Calculated properties

- ordered La₂Se₀.₅S₂.₅ [Immm, no. 71]: r²SCAN+rVV10 V/N 28.8 Å3/atom
- RbMgPuTe₃ [P2₁/m, no. 11]: r²SCAN+rVV10 V/N 37.9 Å3/atom
- Ag₂Au₃Zn₈ [C2/m, no. 12]: r2SCAN V/N 16.0 Å3/atom
- MgCoIn₂ [Imm2, no. 44]: r2SCAN V/N 20.4 Å3/atom
- C₃H₆N₈O₃ [P2₁/c, no. 14]: r²SCAN+rVV10 V/N 8.8 Å3/atom; vs measured: volume = 9.21 Å³/atom (150 K, diffraction)
- Fr2SnCl6 [Fm-3m]: r²SCAN+rVV10 V/N 31.6 Å3/atom
- zinc chromite [P1, no. 1]: r²SCAN+U V/N 10.4 Å3/atom; vs measured: ZnCr2O4 (Fd-3m): volume = 10.32 Å³/atom (298 K, diffraction)
- CsRbZnBr₄ [P2₁/m, no. 11]: r²SCAN+rVV10 V/N 35.1 Å3/atom
- LaCuGaAl [R3m]: r2SCAN V/N 21.1 Å3/atom
- CsHg(CO₃)₂ [C2/c, no. 15]: r2SCAN V/N 17.2 Å3/atom
- Mg₄AuGa [R3̄m, no. 166]: r2SCAN V/N 22.0 Å3/atom
- C21H30CuF6Sb [R3]: r²SCAN+rVV10 V/N 8.4 Å3/atom
- SrCa₄P₈ [C2/m, no. 12]: r2SCAN V/N 23.1 Å3/atom
- Fe2PdAl2B2 [Cmmm]: r2SCAN V/N 10.6 Å3/atom
- AgAu₄Zn₄ [I4/m, no. 87]: r2SCAN V/N 16.1 Å3/atom
- C₁₆H₁₄O₅ [P2₁, no. 4]: r²SCAN+rVV10 V/N 9.7 Å3/atom
- Ba₃BiPu₂O₉ [Cm, no. 8]: r²SCAN+U V/N 17.1 Å3/atom
- Sc3IrB7 [Cmcm]: r2SCAN V/N 10.2 Å3/atom
- FrTaCl₆ [C2/c, no. 15]: r²SCAN+rVV10 V/N 29.0 Å3/atom
- CsYSe3O8 [P-1]: r2SCAN V/N 17.3 Å3/atom
- ordered Ba₀.₅Sr₀.₅Pt₂ [F4̄3m, no. 216]: r2SCAN V/N 20.6 Å3/atom
- La₂Rh₃AuSb₄ [P4̄m2, no. 115]: r2SCAN V/N 22.4 Å3/atom
- Ba₁₇Ca₁₂ [I4̄3m, no. 217]: r2SCAN V/N 58.0 Å3/atom
- Rb2CoF6 [Fm-3m]: r²SCAN+U V/N 16.6 Å3/atom; vs measured: volume = 16.82 Å³/atom (diffraction)
- RbLu(CO3)2 [C2/c]: r2SCAN V/N 13.1 Å3/atom
- Sc3Ni8Sn [R3m]: r2SCAN V/N 13.4 Å3/atom
- NpMoC₂ [Pnma, no. 62]: r2SCAN V/N 12.8 Å3/atom
- LaNiAl [Pnma]: r2SCAN V/N 19.9 Å3/atom
- RbPdH₂F₈ [P1̄, no. 2]: r2SCAN V/N 14.5 Å3/atom
- Sr₂Ir₃PdGe₄ [P4̄m2, no. 115]: r2SCAN V/N 19.0 Å3/atom
- C21H14IN [P-1]: r²SCAN+rVV10 V/N 10.7 Å3/atom
- WRu7 [P-6m2]: r2SCAN V/N 13.8 Å3/atom